Calculated properties

We ran DFT-r2SCAN on Zr$_{2}$Ge (space group #140) and found that its enthalpy of formation is -0.8 eV per atom.
We ran r²SCAN+rVV10 on ScI$_{2}$Br (space group #12) and found that its enthalpy of formation is -1.6 eV per atom.
When Zr2CoP (space group P21/m) is calculated with DFT-r2SCAN, the enthalpy of formation is -1.0 eV per atom.
We ran DFT-r2SCAN on Th$_{2}$GeN$_{2}$ (space group #139) and found that its enthalpy of formation is -1.4 eV per atom.
When Y3Al3V2O12 (space group Ia-3d) is calculated with r²SCAN+U, the enthalpy of formation is -3.4 eV per atom.
When Ba$_{3}$In(BO$_{3}$)$_{3}$ (space group #148) is calculated with DFT-r2SCAN, the enthalpy of formation is -2.8 eV per atom.
We ran r²SCAN+rVV10 on K4Mg3H10 (space group I4/mmm) and found that its enthalpy of formation is -0.4 eV per atom.
When Ag$_{5}$Cr$_{2}$F$_{12}$ (space group #12) is calculated with r²SCAN+U, the enthalpy of formation is -2.0 eV per atom.
We ran DFT-HSE06 on brownmillerite Sr$_{2}$In$_{2}$O$_{5}$ (space group #46) and found that its enthalpy of formation is -2.2 eV per atom.
When Sc3RhO6 (space group R-3) is calculated with DFT-r2SCAN, the enthalpy of formation is -3.1 eV per atom.
We ran DFT-r2SCAN on Ga8As7N (space group F-43m) and found that its enthalpy of formation is -0.3 eV per atom.
When RaMn$_{2}$Sb$_{2}$ (space group #164) is calculated with DFT-r2SCAN, the enthalpy of formation is -0.6 eV per atom.
We ran DFT-r2SCAN on CsSbSe$_{2}$ (space group #14) and found that its enthalpy of formation is -0.8 eV per atom.
When Ag2MgSiSe3S (space group P1) is calculated with DFT-r2SCAN, the enthalpy of formation is -0.7 eV per atom.
We ran DFT-r2SCAN on Cu$_{2}$NiO$_{3}$ (space group #59) and found that its enthalpy of formation is -0.9 eV per atom.
We ran DFT-r2SCAN on Y$_{2}$AuS (space group #63) and found that its enthalpy of formation is -1.6 eV per atom.
We ran DFT-r2SCAN on Cr (space group Im-3m) (no spin) and found that its enthalpy of formation is 0.3 eV per atom.
When Co$_{2}$FeAl (space group #225) is calculated with DFT-r2SCAN, the enthalpy of formation is -0.4 eV per atom. When Co2FeAl (alloy, Pm-3m) is measured, the formation enthalpy is -90 kJ/mol, or -0.2332 eV/atom (298 K, high-temperature direct synthesis calorimetry).
We ran DFT-r2SCAN on Cr$_{2}$TiSe$_{4}$ (space group #8) and found that its enthalpy of formation is -1.0 eV per atom.
We ran r²SCAN+rVV10 on rhombohedral Bi2Te3 (space group R-3m) and found that its enthalpy of formation is -0.3 eV per atom. When Bi2Te3 (R-3m) is measured, the formation enthalpy is -79.21 kJ/mol (powder, 298 K, EMF of concentration cells).
We ran DFT-r2SCAN on GaTiN$_{2}$ (space group #123) and found that its enthalpy of formation is -0.9 eV per atom.
We ran DFT-r2SCAN on CaSiP$_{2}$ (space group #122) and found that its enthalpy of formation is -0.8 eV per atom.
When Ag$_{2}$MgGeS$_{4}$ (space group #82) is calculated with r²SCAN+rVV10, the enthalpy of formation is -0.6 eV per atom.
When Li$_{3}$V$_{5}$O$_{10}$ (space group #2) is calculated with r²SCAN+U, the enthalpy of formation is -2.5 eV per atom.
We ran r²SCAN+U on Sc$_{3}$VO$_{6}$ (space group #206) and found that its enthalpy of formation is -3.6 eV per atom.
When MgCd$_{2}$Te$_{3}$ (space group #9) is calculated with r²SCAN+rVV10, the enthalpy of formation is -0.7 eV per atom.
We ran DFT-r2SCAN on Sc$_{5}$MgCo$_{4}$ (space group #123) and found that its enthalpy of formation is -0.3 eV per atom.
When Fe$_{14}$AlGe (space group #221) is calculated with DFT-r2SCAN, the enthalpy of formation is -0.1 eV per atom.
We ran rev-vdW-DF2 on ordered Sn$_{0.5}$Ge$_{0.5}$Se (space group #26) and found that its enthalpy of formation is -0.4 eV per atom.
We ran DFT-r2SCAN on Ta$_{3}$Ga$_{2}$ (space group #127) and found that its enthalpy of formation is -0.4 eV per atom.
When Zr$_{2}$PbC MAX phase is calculated with DFT-PBEsol, the enthalpy of formation is -0.8 eV per atom.
When Zr3TiO8 (space group Fmm2) is calculated with DFT-r2SCAN, the enthalpy of formation is -3.6 eV per atom.